Computed values

HSE06 hybrid DFT predicts that Cd4F6O (P42/nmc) has a computed direct gap Eg^dir of 3.72 eV and a computed fundamental gap including spin–orbit effects of 3.69 eV.
r2SCAN meta-GGA gives OTi4Zn2(3 1 1) (Fd-3m) an E_surf of 1.98 J m⁻².
r2SCAN meta-GGA gives ceria (CeO2) a net spin moment of 0.00 μB per atom.
r2SCAN meta-GGA predicts that AlSr2Zn7 (P-4m2) has a modulus of rigidity (G) of 28 GPa and a modulus of elasticity in tension of 71 GPa.
r2SCAN meta-GGA gives Heusler MnRh2Sn a density of 10.29 g/cm3, a formation energy ΔEcp relative to the most competing phases of -82 meV per atom, an E_coh per atom of 4.92 eV/atom and a density of states at the Fermi energy of 0.28 per eV per atom.
DD-r²SCANH with spin-orbit coupling predicts that SrZrO3 (Cmcm) has an Eg^dir − Eg (DD-r2SCANH) of 0.01 eV.
strained cells' stresses (r²SCAN+rVV10) gives BBa3BiO3 (P63/mmc) a longitudinal modulus used as AMSET input of 87 GPa.
r2SCAN meta-GGA predicts that cubic BaO3Zr(1 0 0) has an E_surf of 1.18 J m⁻².
r²SCAN+rVV10 gives Ba3S7Th(0 1 0) (Imm2) an E_surf of 0.55 J m⁻².
r²SCAN+rVV10 gives La10O3Si8 (P6/mmm) a bulk modulus K of 86 GPa.
r2SCAN meta-GGA gives the (111) surface of RuAl3 (P42/mnm) a vacuum work function of 4.35 eV.
r2SCAN meta-GGA gives Al5Mn3 (I4/mmm) a mean atomic volume of 14.1 Å³/atom.
r2SCAN meta-GGA predicts that Au3Cd2K (Cmcm) has a density of 9.45 g/cm3, a formation energy ΔEcp relative to the most competing phases of -6 meV per atom, an E_coh per atom of 2.50 eV/atom and a density of states at the Fermi energy of 0.22 per eV per atom.
G₀W₀@HSE06 with spin-orbit coupling gives chalcopyrite As2SnZn an E_inv (G0W0, negative for inverted bands) of 0.78 eV and an energy margin of the topological classification (G0W0) of 0.78 eV.
r2SCAN meta-GGA gives Fe2InTi(2 1 0) (Fm-3m) (remark: perhaps lowered by a distortion) an E_surf of 1.59 J m⁻².
a calculation of effective masses (r²SCAN on HSE06's structure, without spin-orbit coupling) predicts that CN3O2Rb (Pm) has an electron effective mass for density of states calculations of 2.68 m₀, a hole density-of-states effective mass of 11.14 m₀, an avg. mh* of 8.40 m₀, a minimum CB to CB+1 separation ΔE_min around the CBM of 2.66 eV, a smallest principal value of the conduction-band effective mass tensor of 2.76 m₀ and a heaviest principal electron mass of 3.41 m₀.
r²SCANh, of the electrons alone, at long wavelengths predicts that AsCa4Cl5 (Cmmm) has a Δn of 0.039 and a RI of 1.839.
r2SCAN meta-GGA predicts that Al4CaMg (F-43m) has a density of 2.39 g/cm3, a formation energy ΔEcp relative to the most competing phases of 25 meV per atom, an E_coh per atom of 3.19 eV/atom and a density of states at the Fermi energy of 0.41 per eV per atom.
Boltzmann equation in the hybrid HSE06 predicts that Ba3Ca2N6Si2 (C2/c) has a relative coherence contribution to the lattice thermal conductivity at 300 K (BTE, HSE06) of 11.90 %, a lattice thermal conductivity anisotropy ratio κ_max/κ_min at 300 K (BTE, HSE06) of 1.20, a lattice contribution to the thermal conductivity at 300 K, minimized over direction (Boltzmann equation, HSE06 hybrid functional) of 2.30 W m-1 K-1, an average fractional linewidth Γ/ω at T = 300 K from the HSE06 phonon BTE of 1.76 % and a directionally averaged HSE06 κL at 300 K of 2.51 W m-1 K-1.
HSE06+D3 gives CF3N2O3S2Se2 (P21/c) a mean atomic volume of 15.5 Å³/atom. Measurements on CF3N2O3S2Se2 (P21/c) find a volume of 15.96 Å³/atom (diffraction).
r2SCAN meta-GGA predicts that KO3Os (Pm-3m) has a net spin moment of 0.00 μB per atom.
Boltzmann equation in r²SCAN predicts that InN2Y3 (P63/mmc) has a fraction of the phonon thermal conductivity carried by interband tunneling at 300 K (r2SCAN BTE) of 2.36 % and a r2SCAN average phonon linewidth-to-frequency ratio at 300 K of 2.1 %.
r²SCAN, with independent particles gives HgInNa (Pnma) a k_film(365 nm) of 3.04 and a film refractive index at 365 nm of 1.33.
r2SCAN meta-GGA gives MnTa8 (I4/mmm) a density of 16.14 g/cm3, a formation energy ΔEcp relative to the most competing phases of 63 meV per atom, an E_coh per atom of 7.35 eV/atom and a density of states at the Fermi energy of 0.98 per eV per atom.
r2SCAN meta-GGA gives CaF6Ir(0001) (R-3) (remark: perhaps lowered by a distortion) an E_surf of 0.51 J m⁻².
HSE06 hybrid DFT gives Ba2TiSi2O8 (P4bm) a computed VBM–CBM gap of 5.85 eV.
Boltzmann equation in r²SCAN gives Gd5O12Y3 (I212121) (remark: without scattering by spins) a max/min LTC anisotropy at 300 K (DFT-r2SCAN + BTE) of 1.04, a worst-direction phonon thermal conductivity kph at 300 K (Boltzmann transport, r2SCAN) of 9.54 W m-1 K-1 and an avg. lattice thermal conductivity (LTC) at 300 K with the r2SCAN meta-GGA of 9.76 W m-1 K-1.
Boltzmann equation in r²SCAN gives Cu4Se4Zr (I-42m) a fraction of the phonon thermal conductivity carried by interband tunneling at 300 K (r2SCAN BTE) of 6.13 %, a max/min LTC anisotropy at 300 K (DFT-r2SCAN + BTE) of 1.32, a worst-direction phonon thermal conductivity kph at 300 K (Boltzmann transport, r2SCAN) of 1.60 W m-1 K-1, a mean relative phonon linewidth at 300 K (BTE, r2SCAN) of 3.90 % and an avg. lattice thermal conductivity (LTC) at 300 K with the r2SCAN meta-GGA of 1.94 W m-1 K-1.
r2SCAN meta-GGA gives Bi4Hf5 (I4/m) a bulk modulus K of 58 GPa.
r2SCAN meta-GGA gives C5HfZr4(0 0 1) (I4/mmm) an E_surf of 1.70 J m⁻².
r2SCAN meta-GGA gives Rh2Sr2Zn (Immm) an intrinsic resistivity at 300 K of 19.1 uOhm cm.
r²SCAN+D4 gives As4GeSe4 (P-3m1) a light transmittance τv of a layer of thickness 10 nm under daylight illumination of 9 %, a hyperbolic window width ΔE of 0.00 eV, a C*ab of 2, a L* value of 83, an a* value of -1 and a CIE 1976 colour parameter b* of -2.